Simulation summary

r2SCAN run on tetragonal MgRuSn₄ (I4/mcm) finished: √⟨u_c²⟩ of Mg at 298 K = 0.087 angstrom, Mg RMS displacement ⊥ c at 298 K = 0.107 angstrom, √⟨u_c²⟩ of Ru at 298 K = 0.075 angstrom, Ru RMS displacement ⊥ c at 298 K = 0.067 angstrom, √⟨u_c²⟩ of Sn at 298 K = 0.087 angstrom, Sn RMS displacement ⊥ c at 298 K = 0.082 angstrom
r2SCAN run on monoclinic KSnPS₄ (P2₁/c) finished: V/N = 26.9 Å^3/atom; vs lab value: volume = 24.97 Å³/atom (100 K, diffraction)
r2SCAN + spin-orbit coupling run on monoclinic Ag₂HgGeTeS₃ (Cm) (remark: The undoped crystal's own electrons and holes change the coefficient by 10 μV/K or more up to 10¹⁸ per cm³ at 300 K, up to 10¹⁹ at 600 K and up to 10²⁰ at 900 K, and the second set's often at heavier doping and lower temperature too. Those values, of which some even have their sign reversed, hang on the gap, and on giving electrons and holes the same relaxation time. r2SCAN usually makes a gap too narrow. HSE06 gives these bands a gap of 0.80 eV) finished: undoped σ/τ along the least conducting axis at 300 K = 0.0091 ×10¹⁸ per Ω m s, undoped σ/τ along the least conducting axis at 600 K = 0.31 ×10¹⁸ per Ω m s, undoped σ/τ along the least conducting axis at 900 K = 1.1 ×10¹⁸ per Ω m s
HSE06 + spin-orbit coupling run on La2AgGaS5 (Cmc21), electrons finished: absolute Seebeck coefficient S(T = 900 K) at doping level N = 1e+18 cm⁻³ = -646 uV/K, absolute Seebeck coefficient S(T = 900 K) at doping level N = 1e+19 cm⁻³ = -448 uV/K, absolute Seebeck coefficient S(T = 900 K) at doping level N = 1e+20 cm⁻³ = -249 uV/K, absolute Seebeck coefficient S(T = 900 K) at doping level N = 1e+21 cm⁻³ = -80 uV/K
r2SCAN+U run on Sr3CoInO6 (R-3c) (remark: without LO-TO splitting) finished: top zone-centre optical mode = 585 cm-1
PBEsol+U run on rhombohedral Ru₂O₃F₃ (R3̄) finished: ε∞ = 11.7, ionic permittivity = 6.98, index of refraction = 3.42, optical anisotropy Δn = 1.396, normal-incidence reflectivity from ε∞ = 0.300, clamped-ion polarisability = 18.7 Å³ per formula unit
r2SCAN + spin-orbit coupling run on rhombohedral Ca₂ZrSnO₆ (R3), holes (remark: The holes are so heavy that they may hop rather than move in bands, which the calculation assumes) finished: peak τ-scaled power factor σS²/τ at 300 K = 22 ×10¹⁰ W/(m K² s), peak τ-scaled power factor σS²/τ at 600 K = 24 ×10¹⁰ W/(m K² s), peak τ-scaled power factor σS²/τ at 900 K = 27 ×10¹⁰ W/(m K² s)
r2SCAN run on laffittite (AgHgAsS₃), at a temperature of 300 K finished: frequency ω at which the normalized cumulative κL reaches 50% = 20 cm-1, frequency ω at which the normalized cumulative κL reaches 90% = 111 cm-1